HSE06 hybrid DFT run on reidite (ZrSiO4) (I41/a) finished: calculated smallest direct gap = 6.110 eV
HSE06 hybrid DFT run on Cs2K2Mg4Bi3Sb (I4mm) finished: calculated smallest direct gap = 1.117 eV
GW (G0W0@HSE06) run on Ba2AlBiO6 (Fm-3m) finished: calculated smallest direct gap = 2.043 eV
OFR2 run on AlN (aluminum nitride) (P4_2/mnm), external pressure of 3 GPa finished: calculated smallest direct gap = 3.998 eV; vs lab value: AlN (F-43m): smallest direct gap 5.93 eV (film, spectroscopic ellipsometry)
DD-PBE0 run on SrNiO3 (strontium nickel oxide) (P6_3mc) finished: calculated smallest direct gap = 3.484 eV
HSE06 hybrid DFT run on RbKCaSnO4 (P2/m), ε_biax = +1.5% in the (001) plane finished: calculated smallest direct gap = 3.669 eV
HSE06 hybrid DFT run on Mg3Te2Se (Immm) finished: calculated smallest direct gap = 1.114 eV
RS-DDH+SOC run on Ag2BiGaSe4 (silver bismuth gallium selenide) (I-4) finished: calculated smallest direct gap = 1.479 eV
DD-RSH-CAM run on LiO (lithium oxide) (P4_2/mnm), -1.6% [100] uniaxial strain finished: calculated smallest direct gap = 9.407 eV; vs lab value: unstrained LiO (P63/mmc): optical gap 3.0 eV (powder, 295 K, UV/Vis diffuse reflectance)
HSE06 hybrid DFT run on SrAl2Te4 (strontium aluminum telluride) (Cccm) finished: calculated smallest direct gap = 2.365 eV
HSE06 hybrid DFT run on La2OS2 (Ibam) finished: calculated smallest direct gap = 2.172 eV
HSE06 hybrid DFT run on Ag2SiS3 (Cmc2_1) finished: calculated smallest direct gap = 2.814 eV